First-principles data

* Mg3BN3 [P63/mmc], -1.5% biaxial strain in the (0001) plane: rev-vdW-DF2 calculated lowest direct band-gap energy E$_{dir}$ 1.291 eV
* Na2PbI4 [Cmmm]: DD-RSH-CAM calculated lowest direct band-gap energy E$_{dir}$ 4.605 eV
* LuLiSSe [R-3m]: r2SCAN+D4 calculated lowest direct band-gap energy E$_{dir}$ 3.195 eV
* Li4Ta3NbO12 [Im-3m]: vdW-DF2 calculated lowest direct band-gap energy E$_{dir}$ 2.160 eV
* ordered Mg$_{0.2}$Zn$_{0.8}$S [#166]: DFT-HSE06 calculated lowest direct band-gap energy E$_{dir}$ 1.535 eV
* rock-salt ZnO [#225], +1.5% uniaxial deformation along [001], cell otherwise fixed: SCAN+rVV10 calculated lowest direct band-gap energy E$_{dir}$ 2.750 eV [experiment: unstrained ZnO (P63mc): band gap 3.4 eV (0 K)]
* LuCuSe$_{2}$ [#62]: DFT-HSE06 calculated lowest direct band-gap energy E$_{dir}$ 2.327 eV
* InAl3N4 [Amm2], -1.6% uniaxial strain along [100]: MN15-L calculated lowest direct band-gap energy E$_{dir}$ 2.283 eV
* GaAsS₄ [No. 82], at 3 GPa: DFT-HSE06 calculated lowest direct band-gap energy E$_{dir}$ 3.127 eV
* NbGaF6 [P312], -0.8% biaxial strain in the (0001) plane: DFT-HSE06 calculated lowest direct band-gap energy E$_{dir}$ 4.268 eV
* CuBiS2 [R-3m]: r2SCAN+D4 calculated lowest direct band-gap energy E$_{dir}$ 1.672 eV [experiment: CuBiS2 (Pnma): band gap 1.65 eV (approximate value)]
* Ba$_{2}$AgAs [#166]: DFT-HSE06 calculated lowest direct band-gap energy E$_{dir}$ 1.226 eV
* CdInAsS [#160], in the CdInPS lattice: mBJ calculated lowest direct band-gap energy E$_{dir}$ 1.342 eV
* K$_{2}$SbO$_{3}$F [#107]: DSH calculated lowest direct band-gap energy E$_{dir}$ 5.587 eV
* YAlN$_{2}$ [#156], ε_[1$\bar{1}$00] = +3%, uniaxial: DD-RSH-CAM calculated lowest direct band-gap energy E$_{dir}$ 3.617 eV
* chalcopyrite MgSiAs$_{2}$ [#122], under biaxial strain of +3% in the (001) plane: B3PW91 calculated lowest direct band-gap energy E$_{dir}$ 2.037 eV, strain energy per atom 9.459 meV/atom, ⟨σ$_{∥}$⟩ (tension positive) 2.111 GPa [experiment: unstrained MgSiAs2 (I-42d): band gap 1.83 eV]
* BiInS3 [P21/m]: DFT-r2SCAN calculated lowest direct band-gap energy E$_{dir}$ 1.952 eV [experiment: BiInS3 (Pnma): band gap 1.3 eV (film, 500 nm, optical absorption)]
* RuO$_{4}$ [#15], at 6 GPa: HSE06+D3 calculated lowest direct band-gap energy E$_{dir}$ 3.622 eV
* BaY$_{2}$O$_{4}$ [#227]: EV93 calculated lowest direct band-gap energy E$_{dir}$ 4.465 eV
* GaAl$_{2}$BAs$_{4}$ [#160]: DFT-HSE06 calculated lowest direct band-gap energy E$_{dir}$ 0.853 eV, hole effective mass m$_{h}$* harmonically averaged over directions 0.197 m_0
* Ba$_{3}$SnS$_{4}$O [#160]: DFT-HSE06 calculated lowest direct band-gap energy E$_{dir}$ 3.455 eV
* AlSeH [#1]: HSE06+D3(BJ) calculated lowest direct band-gap energy E$_{dir}$ 3.764 eV
* KLaTi$_{2}$O$_{6}$ [#12], +2% uniaxial deformation along [010], cell otherwise fixed: DFT-HSE06 calculated lowest direct band-gap energy E$_{dir}$ 5.154 eV
* Sn2PbGeSe2Te2 [Pm], -0.8% biaxial strain in the (001) plane: DFT-HSE06 calculated lowest direct band-gap energy E$_{dir}$ 0.677 eV